Computed values

Compound	Space group	Case	measured	Method	Remark	Result
orthorhombic germanium diselenide	Fdd2	point defect Sc$_{Ge}$	-	the study of a defect (r2SCAN+rVV10, along one configuration coordinate)	-	width of the defect's emission band at half its height, at 300 K 0.34 eV; defect's Huang-Rhys factor 16.1
monoclinic Pt$_{16}$O$_{31}$	Cm	no spin	-	DFT (r2SCAN)	-	formation energy -0.6 eV per atom
rhombohedral YZr$_{3}$N$_{4}$	R$\bar{3}$m	-	-	DFT (r2SCAN)	-	volume 13 Å³ per atom
tetragonal Ba$_{3}$Dy$_{2}$O$_{6}$	I4/mmm	(001) face	-	DFT (r2SCAN)	4f levels left out	ionization potential 4.1 eV
rhombohedral Mg$_{5}$In	R32	-	-	DFT (r2SCAN)	-	formation energy -0.1 eV per atom
triclinic Mg$_{24}$Al$_{15}$SbN$_{32}$	P1	-	-	r2SCANh	-	net magnetic moment 0.0 μB per atom
orthorhombic SmPd2Ga	Pnma, #62	-	-	DFT (r2SCAN)	-	density 9.58 g/cm³; energy above competing phases -19 meV/atom; states at Fermi level 0.48 per eV per atom
double perovskite Ba$_{2}$YSbO$_{6}$	-	-	-	derived from a search for surface states (r2SCAN)	-	share of the crystal's semilocal gap that the face keeps 53 %
orthorhombic AgMnVO$_{4}$	Pnma	neutral point defect v$_{O}$, O-rich	-	r2SCAN+U	-	formation energy 4.2 eV
Sc5O7	C2/m	-	-	r2SCAN+rVV10	-	density 3.82 g/cm³; energy above competing phases 68 meV/atom; cohesive energy 7.16 eV/atom; states at Fermi level 0.14 per eV per atom
ScPtGe	Pnma	-	-	DFT (r2SCAN)	-	density 9.97 g/cm³; energy above competing phases -90 meV/atom; cohesive energy 5.68 eV/atom; states at Fermi level 0.37 per eV per atom
rhombohedral InSiTe$_{3}$	R$\bar{3}$	-	-	HSE06+D3	-	calculated least direct gap 1.28 eV; calculated band gap with spin-orbit coupling 0.98 eV; density 6.03 g/cm³; energy above competing phases -60 meV/atom
CuBiSbAs	P4/mmm	-	-	DFT (r2SCAN)	-	density 8.40 g/cm³; energy above competing phases 225 meV/atom; cohesive energy 2.69 eV/atom; states at Fermi level 0.37 per eV per atom
PrPt5	P6/mmm	(21-30) surface	-	DFT (r2SCAN)	-	work function 4.2 eV
FeCo4Ga5	R-3m	-	-	DFT (r2SCAN)	-	largest atomic moment 1.75 μB; magnetisation 0.00 T; size of the spin polarisation at Fermi level 0.00 %
tetragonal Zr$_{4}$PtGa	P4/mcc	-	-	DFT (r2SCAN)	-	volume 20 Å³ per atom
triclinic Pb$_{15}$Tm$_{8}$CdSb$_{8}$O$_{48}$	P1	-	-	r2SCANh	-	volume 14 Å³ per atom
monoclinic SnGeO$_{4}$	P2$_{1}$/c	-	-	DFT (r2SCAN)	-	density 6.65 g/cm³; energy above competing phases 35 meV/atom; cohesive energy 4.89 eV/atom
Sc2Mn3RhSi4	P-4m2	(001) surface	-	DFT (r2SCAN)	-	surface energy 1.8 J/m²
orthorhombic lead antimonate	Ima2	-	volume = 13.93 Å³/atom (diffraction)	hybrid DFT (HSE06)	-	volume 14 Å³ per atom
orthorhombic LiCo$_{2}$Ni$_{5}$	Fmm2	-	-	DFT (r2SCAN)	-	mean energy of a set of vacancies 1.57 eV
monoclinic ZnMnSi$_{2}$O$_{6}$	P2$_{1}$/c	(120) face	-	DFT (r2SCAN)	-	surface energy 1.0 J/m²
SrInGeH	P3m1	-	-	r2SCAN+rVV10	-	net magnetic moment 0.0 μB per atom
orthorhombic InNbTeO$_{5}$(TeO$_{3}$)	Pca2$_{1}$	-	volume = 13.19 Å³/atom (298 K, diffraction)	DFT (r2SCAN)	-	volume 13 Å³ per atom